CuAu-I GaAlAs₂ by PBE => computed largest eigenvalue gap in the neighborhood of the Fermi level 1.114 eV, computed highest occupied to lowest unoccupied eigenvalue gap 1.114 eV
(0001)-oriented A-La₂O₃ surface, t_film = 18.1 Å by PBEsol => surface energy σ 0.8 J/m2
TiRuO4 in P-421m by MACE-MPA-0 (machine-learned potential) => ΔE_f -2.1 eV/atom
tin sulfide SnS₂, P substituting for S in a sheet, sublattice concentration 1/24 by HSE06 (remark: doubtful) => computed largest eigenvalue gap in the neighborhood of the Fermi level 1.244 eV
monoclinic niobium tungsten telluride NbWTe₄ in Cm, #8, freestanding sheet, 1L by PBE (remark: doubtful: it includes the strain energy of another functional's geometry) => ΔE_f -0.1 eV/atom
gallium arsenide GaAs, slab model of the (110) surface, approx. thickness 10 Å, Sb instead of the outermost As by r2SCAN+rVV10 => E_vac − E_VBM 4.7 eV
Ti3MoN2 in Imm2 by r²SCAN => ΔE_f -1.2 eV/atom
(010)-oriented orthorhombic magnesium cadmium oxide Mg₂CdO₃ surface in Immm, #71, t_film = 8.9 Å by LDA (VWN) (remark: doubtful: it includes the strain energy of another functional's geometry) => surface energy σ 0.9 J/m2
GeS, neutral Ge vacancy in a sheet, 32-atom cell, S-rich by r²SCAN => formation energy E_f 1.4 eV
ScAlN2 in Pmmn by HSE06 => computed minimum vertical band gap 2.053 eV
B1 YN by PET-OMAD-S (machine-learned potential) => atomic volume 14 Å³/atom [expt.: volume 14.65 Å³/atom (diffraction)]
(110)-oriented zinc-blende GaN surface, t_film = 9.7 Å by PBEsol (remark: doubtful: it includes the strain energy of another functional's geometry) => surface energy σ 2.0 J/m2
monoclinic KCrF₃ by LDA => maximum atom-resolved spin moment 3.980 μB [expt.: ordered moment 3.34 μB (monoclinic perovskite (I112/m), for Cr, 10 K, neutron powder diffraction)]
orthorhombic zirconium titanium nitride Zr₃TiN₂ in Amm2, #38 by PBE (remark: without LO-TO splitting) => ω_max(Γ) 540 cm-1
AlNO4 in P21 by PBE+D3 => atomic volume 11 Å³/atom
anatase HfO2 in I41/amd, under -0.5% of biaxial strain in the (001) plane by LDA => computed largest eigenvalue gap in the neighborhood of the Fermi level 4.497 eV, computed highest occupied to lowest unoccupied eigenvalue gap 4.497 eV [expt.: unstrained HfO2 (monoclinic, P21/c): band gap 5.7 eV]
tetragonal rubidium tantalum oxide Rb₃TaO₈ in I4̄2m, #121 by PBEsol => ρ 4.727 g/cm3, mean nearest-neighbour (NN) spacing 1.868 Å, lattice parameter a 7.063 Å, c 7.962 Å, avg. distance from Rb to its 4 NNs 2.810 Å [expt.: a = 7.05, c = 8.05 Å (powder, X-ray diffraction)]
marcasite FeS₂ by PBE => atomic volume 14 Å³/atom [expt.: volume 13.61 Å³/atom (diffraction)]
orthorhombic strontium scandium zirconium oxide SrSc₂ZrO₆ in Pmc2₁, #26, neutral Sc self-interstitial, 40-atom supercell by PBEsol => max. displacement of host atoms 0.817 Å
(001)-oriented γ-TiCu surface, t_film = 17.8 Å by PBE => WF 4.1 eV
In2Al2S5O in C2, Sn substituting for In, 12.5% Sn by PBEsol => lattice parameter a 10.74 Å, b-axis lattice constant 6.146 Å, c 6.413 Å, average distance from the dopant site to its 6 nearest neighbors 2.616 Å, atomic volume change ΔΩ/Ω_0 0.695 %
(112̄0)-oriented hexagonal zirconium tungsten nitride ZrWN₂ surface in P6̄m2, #187, t_film = 5.5 Å by r²SCAN (remark: doubtful: it includes the strain energy of another functional's geometry) => surface energy σ 0.8 J/m2
orthorhombic VCrO₂Cl₂ in Pmm2, #25 by LDA+U => computed bandgap 0.8 eV
trigonal Cd₃Mg₃S₄Se₂ in P3m1, #156 by PBE => ΔE_f -1.0 eV/atom